{"compound": "VSiW", "space_group": "I4mm", "method": "SevenNet-l3i5 (machine-learned potential)", "softest optical mode frequency at q = 0 (negative if unstable) [cm-1]": 137.8}
{"compound": "rocksalt YN", "system": "+1% biaxial strain in the (001) plane", "experimental value": "unstrained YN (Fm-3m): volume = 14.65 Å³/atom (diffraction)", "method": "HISS", "V/N [Å^3/atom]": 14.7}
{"compound": "Rb2HfIBr5", "space_group": "I4mm", "method": "MS1", "V/N [Å^3/atom]": 38.2}
{"compound": "NbMoAs2", "space_group": "P3m1", "method": "r2SCAN meta-GGA", "D(E) averaged from about 0.2 eV below to about 0.2 eV above E_F [states/eV per atom]": 0.517}
{"compound": "FePt2In", "space_group": "P4/mmm", "method": "PBEsol+SOC", "remark": "not the ground state", "D(E) averaged from about 0.2 eV below to about 0.2 eV above E_F [states/eV per atom]": 0.704, "highest spin magnetic moment among all atomic sites [Bohr magnetons]": 2.968, "maximum absolute local orbital moment [Bohr magnetons]": 0.061}
{"compound": "HfPtAuCu", "space_group": "I-4m2", "method": "DFT (PBEsol)", "softest optical mode frequency at q = 0 (negative if unstable) [cm-1]": 91.84}
{"compound": "TaNiB4", "space_group": "Cmmm", "method": "PET-OMat-S (machine-learned potential)", "softest optical mode frequency at q = 0 (negative if unstable) [cm-1]": -29.78}
{"compound": "Ca6PtAg", "space_group": "Amm2", "method": "HSE06 hybrid DFT", "softest optical mode frequency at q = 0 (negative if unstable) [cm-1]": 53.43}
{"compound": "CrMn2Ni", "space_group": "Fm-3m", "system": "+3.6% biaxial strain in the (001) plane", "method": "PET-OMat-S (machine-learned potential)", "softest optical mode frequency at q = 0 (negative if unstable) [cm-1]": 172.0}
{"compound": "SrCaCdAsP", "space_group": "Cmc2_1", "method": "vdW-DF-cx", "V/N [Å^3/atom]": 25.0}
{"compound": "Ta2V3", "space_group": "Fmmm", "system": "at 12 GPa", "method": "SevenNet-0 (machine-learned potential)", "softest optical mode frequency at q = 0 (negative if unstable) [cm-1]": 54.31}
{"compound": "cubic Laves phase NbCr2", "method": "TASK", "D(E) averaged from about 0.2 eV below to about 0.2 eV above E_F [states/eV per atom]": 0.942}
{"compound": "Rb2Li2ZnCdSe4", "space_group": "C222", "system": "on the lattice of Rb2Li2MgZnSe4", "method": "r2SCAN meta-GGA", "remark": "without LO-TO splitting", "highest Γ-point phonon frequency [cm-1]": 376}
{"compound": "Sr2AuP", "space_group": "Fm-3m", "method": "DFT (PBEsol)", "remark": "without LO-TO splitting", "highest Γ-point phonon frequency [cm-1]": 156}
{"compound": "Pt3Cu2", "space_group": "R-3m", "method": "PET-OMat-S (machine-learned potential)", "remark": "without LO-TO splitting", "highest Γ-point phonon frequency [cm-1]": 233}
{"compound": "Li2AgSbS4", "space_group": "I-42m", "system": "on the lattice of Li2AgAsS4", "method": "r2SCAN meta-GGA", "softest optical mode frequency at q = 0 (negative if unstable) [cm-1]": 44.18, "average ε_∞": 5.633, "n_∞ (orientational average)": 2.373}
{"compound": "GaAlN2", "space_group": "R3m", "system": "+1% biaxial strain in the (0001) plane", "method": "r2SCAN meta-GGA", "remark": "without LO-TO splitting", "highest Γ-point phonon frequency [cm-1]": 721}
{"compound": "Ca2Fe2Ge2C", "space_group": "C2/m", "method": "DFT (PBEsol)", "E_f [eV per atom]": -0.44}
{"compound": "Y4ZrNbZn6", "space_group": "C2/m", "method": "SevenNet-l3i5 (machine-learned potential)", "modulus of rigidity (Hill average) [GPa]": 26.99, "E_VRH [GPa]": 72.58, "polycrystalline Poisson's ratio ν (Hill average)": 0.344, "polycrystalline longitudinal sound velocity [km/s]": 4.286, "S-wave velocity of the polycrystalline material [km/s]": 2.088, "Debye temperature derived from elastic moduli [K]": 253.8}
{"compound": "Li2BaBiP", "space_group": "I4mm", "method": "revTPSS", "D(E) averaged from about 0.2 eV below to about 0.2 eV above E_F [states/eV per atom]": 0.152}
{"compound": "Na3PS3", "space_group": "R3m", "method": "evGW0@r2SCAN", "calculated band gap E_g [eV]": 4.35}
{"compound": "AlAg2InO4", "space_group": "P-3m1", "system": "on the lattice of ScAg2InO4", "method": "DSH", "calculated direct gap E_g,dir [eV]": 3.627}
{"compound": "HP3-SiS2", "system": "+1.6% biaxial strain in the (110) plane", "method": "r2SCAN meta-GGA", "strain along the (110) plane normal [%]": -1.354}
{"compound": "BaZn2AgSi", "space_group": "I4mm", "method": "PET-OMAD-S (machine-learned potential)", "remark": "without LO-TO splitting", "highest Γ-point phonon frequency [cm-1]": 253}